DFT results

With rev-vdW-DF2, we obtain for rhombohedral TmCsS2 (R-3m) (remark: 4f moments left out) a magnetization M of 0.0 μ_B/atom. Calculations on orthorhombic Nb3B4 (Immm) with DFT (r2SCAN) yield a mass density of 7.31 g/cm^3, an E_hull (compound itself excluded from the hull) of -6 meV atom⁻¹ and a Fermi-level density of states of 0.28 per eV per atom. Experimentally, it has a density of 7.277 g/cm³ (X-ray density). With r2SCAN+rVV10, we obtain for orthorhombic CdHgAsBr (Pmma) a V/N of 30 Å3/atom. Calculations on monoclinic Sc2CaTe4 (P2/m) with AMSET without the carriers' screening of phonons (r2SCAN's bands fitted to HSE06's, with spin-orbit coupling) yield an AMSET hole drift mobility at T = 300 K of 136 cm²/Vs, a p-type PF_max (AMSET, 300 K) of 3.2 μW/(cm K²), a thermoelectric power from AMSET for 10¹⁹ holes/cm³ at 300 K of 150 μV/K, a peak p-type ZT at 300 K with an assumed lattice thermal conductivity of 0.09, an AMSET hole mobility along the second-best axis at 300 K of 171 cm²/Vs and a polar optical phonon scattering rate of holes in the pure crystal at 300 K of 48.5 per ps. Calculations on monoclinic Ir3Ge5 (P2_1/c) with DFT (r2SCAN) yield a magnetization M of 0.0 μ_B/atom. Calculations on triclinic CuGd3O6 (P-1) with Meep, on r2SCAN+U with the gap of HSE06 yield a wire-grid extinction ratio (ER) at λ = 365 nm of 9.6 dB and a wire-grid transmission for the passed polarisation at 365 nm of 76 %. With DFT (r2SCAN), we obtain for orthorhombic TaTi3C4 (Cmmm) a V/N of 10 Å3/atom. With hybrid DFT (HSE06), we obtain for tetragonal Mo2TaO6 (P4_2/mnm) a calculated direct gap E_g^dir of 1.17 eV. Calculations on Mg4VO5 (I4/m) with DFT (r2SCAN) yield a calculated E_gap of 2.0 eV. Calculations on orthorhombic Ti3CBi (Cmcm) with DFT (r2SCAN) yield a ΔE_f of -0.6 eV atom⁻¹. With DFT (r2SCAN), we obtain for chernovite (yttrium arsenate) a V/N of 13 Å3/atom. As measured, YAsO4 (I41/amd) has a volume of 12.40 Å³/atom (diffraction). Calculations on trigonal Ta4Ra5O15 (P-3m1) with a fit to the RPA's screening (on r2SCAN's bands) yield a range-separation parameter μ of 1.42 Å⁻¹. Calculations on monoclinic thallium(III) selenide (Tl2Se3) (C2/c) with optB86b-vdW yield a ΔE_f of -0.2 eV atom⁻¹. With r2SCAN+rVV10, we obtain for orthorhombic Si2S3 (Pnma) a mass density of 2.58 g/cm^3, an E_hull (compound itself excluded from the hull) of 261 meV atom⁻¹ and a cohesive energy per atom of 4.19 eV atom⁻¹. With DFT-LDA, we obtain for the (0001) surface of InSb2Te (P-3m1) a surface formation energy of 0.1 J/m2. Calculations on tetragonal ZnNi4Y2Si3 (P-4m2) with DFT (r2SCAN) yield an upshift of the highest-wavenumber Raman line at 1% compressive linear strain of 22.6 1/cm. Calculations on As2Te2Se (R-3m) with r2SCAN+D4 yield a lowest zone-centre optical mode frequency of 51 1/cm, a max. Gamma-point phonon frequency (incl. LO/TO splitting) of 224 1/cm and a cross-plane static permittivity ε_s of 20.92. Calculations on monoclinic Ta5ZrC6 (C2/m) with DFT (r2SCAN) yield a hyperbolic bandwidth of 0.00 eV, a CIELAB chroma of 28, a lightness in CIE L*a*b* colour space of 75, a CIELAB a* of 9, a b* component in CIE L*a*b* color space of 26 and a lowest of the three principal plasma energies of 6.56 eV. With r2SCANh, of the electrons alone, at long wavelengths, we obtain for BaPd2S4 (P21/m) a refractive index anisotropy (Δn) of 0.371 and a real part of the refractive index of 2.834. Calculations on orthorhombic InCuTeS (I2_12_12_1) with HSE06+D3 yield a V/N of 25 Å3/atom. With MPB, on r2SCAN with the gap of HSE06, we obtain for monoclinic SiC4N4H10 (C2/c) a smallest distance between the centers of two waveguides for 1550 nm light of 3485 nm. With HSE06+D3, we obtain for ilmenite-type magnesium metagermanate (R-3) a calculated E_gap of 6.2 eV. As measured, MgGeO3 (Pbca) has an optical gap of 5.68 eV (polycrystal, 295 K, diffuse reflectance). With DFT (r2SCAN), we obtain for tetragonal Al8CoZr2 (P4/mmm) a r.m.s. velocity on the Fermi surface of 6.65 10⁵ m/s, an unscreened plasma frequency along a of 5.14 eV, an ω_p (E ∥ b) of 5.14 eV and a ħω_p,c of 2.58 eV. Calculations on the (101) surface of Sc3Hf2N4 (C2/m) with DFT (r2SCAN) yield a surface formation energy of 1.6 J/m2.